Calculated properties

PBE run on alpha-germanium(IV) nitride, neutral V_N (site 2 of 4), 28-site supercell, μ_Ge at the Ge-rich limit finished: formation energy = 2.41 eV
PBEsol run on cubic cesium lead tribromide (Pm3̄m, cubic) finished: atomic volume = 40.4 Å³ per atom; vs expt.: volume 40.45 Å³/atom (diffraction)
r2SCAN+D4 run on diamond (carbon) finished: computed energy gap = 4.36 eV; vs expt.: band gap 5.5 eV (diamond)
PBE run on hexagonal La₃ScGe₃ (P6̄m2, hexagonal) (remark: without LO-TO splitting) finished: highest-frequency Γ mode without LO–TO splitting = 242 cm^-1
PET-MAD-S 1.6 (machine-learned potential) run on cubic CsKSiF₆ (F4̄3m, cubic) finished: atomic volume = 17.4 Å³ per atom
optB88-vdW run on orthorhombic ordered W₀.₅Mo₀.₅Te₂ (Pmmn, orthorhombic) (remark: without LO-TO splitting) finished: highest-frequency Γ mode without LO–TO splitting = 270 cm^-1
LDA run on alpha-cristobalite-like CO2 (P41212), (001) surface, 4.2 Å film finished: ionization potential = 9.29 eV
PBEsol run on In2AsP (P3m1) finished: atomic volume = 26.7 Å³ per atom